Compound  Space group  System  experiment  Functional  Remark  Result
ordered Ga0.2Al0.8As(1 0 0) surface  Imm2  8.0 Å slab  -  rSCAN  -  E_vac − E_CBM 4.19 eV
Ge2 Se3 Sn2 Te1  Cm  -  -  r2SCAN meta-GGA  -  heat of formation -0.24 eV/atom
In2AsP  P-4m2  -  -  DFT-LDA  -  maximum phonon frequency at Γ (simulation cell) 312.3 cm⁻¹; mixing energy relative to InAs and InP in the F-43m structure 5.977 meV per atom
B2 CoGa  Pm-3m  -  -  DFT (PBE)  -  density of states within about 0.2 eV of the Fermi energy 0.627 states/eV per atom; Fermi velocity averaged over the Fermi surface 2.635 10⁵ m/s
Pb1 Se2 Ta1  P-6m2  -  -  r2SCAN+rVV10  -  density of states within about 0.2 eV of the Fermi energy 0.386 states/eV per atom; Fermi velocity averaged over the Fermi surface 5.505 10⁵ m/s
L12 NdPt3(1 1 1) surface  -  4.7 Å slab  -  DFT-LDA  -  calculated bandgap 0.00 eV
Al1 In1 N1 Sb1  R3m  selenium at the antimony position (Se_Sb), 1 out of 7  -  r2SCAN meta-GGA  -  substitution energy -1.77 eV
HfN  F-43m  C substituting for N, 1 in 16  -  DFT (PBEsol)  -  density of states within about 0.4 eV of the Fermi energy 0.329 states/eV per atom
Lu1 Nb1 Se4  P-6m2  tantalum at the niobium position (Ta_Nb), -1% biaxial strain in the (0001) plane, 1/4 doping  -  vdW-DF-cx  doubtful  density of states within about 0.4 eV of the Fermi energy 0.738 states/eV per atom
H1 Ta1 V1(0 1 0) surface  Fdd2  9.1 Å slab  -  DFT (PBE)  -  work function Φ 4.41 eV
C4 Hf1 Ta3  R-3m  at a (111) biaxial strain of +3%  -  DFT (PBEsol)  -  density of states within about 0.4 eV of the Fermi energy 0.323 states/eV per atom
zinc blende GaBi(1 1 0) surface  -  13.4 Å slab  -  RPBE  doubtful  density of states within about 0.2 eV of the Fermi energy 0.045 states/eV per atom
S2 W1  P6_3/mmc  2D slab, 3 monolayers  S2 W1 (R3m): ionisation energy 5.74 eV (film, 1 layer)  rev-vdW-DF2  -  ionisation energy 5.36 eV
Ni3In  Pm-3m  (111) surface, 6.5 Å film  -  PET-OMat-S (machine-learned potential)  -  specific surface energy 1.31 J m-2
Ir  -  neutral lattice vacancy (V_Ir), 36-atom host supercell  -  DFT-LDA  -  density of states within about 0.4 eV of the Fermi energy 1.007 states/eV per atom
rutile TiO2(1 1 0) surface  -  9.7 Å slab  TiO2 (rutile, P42/mnm): mean surface energy 2.2 J/m² (anhydrous surface)  SevenNet-0+D3(BJ) (machine-learned potential)  -  specific surface energy 1.06 J m-2